Crystal	Space group	Case	Theory	Atomic volume [Å³ per atom]	measured
Fe2CoPtNi4	Pmm2	uniaxial strain ∥ [010]: +4.5%	DFT-PBEsol	11.5	-
PtSb	Fm-3m	-	PET-MAD-S 1.6 (machine-learned potential)	21.1	PtSb (P63/mmc): volume 20.20 Å³/atom (diffraction)
Hf2ZrCN2	C2	-2.4% biaxial strain in the (001) plane	SevenNet-0 (machine-learned potential)	11.9	-
WMoSe6	Amm2	-	rVV10	25.6	-
AlPN2	P-6m2	-	PBEsol+D3(BJ)	11.8	-
Cs2PbSnI6	P4/m	-3% biaxial strain in the (001) plane	DFT-PBEsol	44.2	-
rutile SnO2	P42/mnm	-	optB88-vdW	12.7	volume 11.92 Å³/atom (diffraction)
diamond cubic Sn	-	-	AM05	35.2	volume 34.19 Å³/atom (diffraction)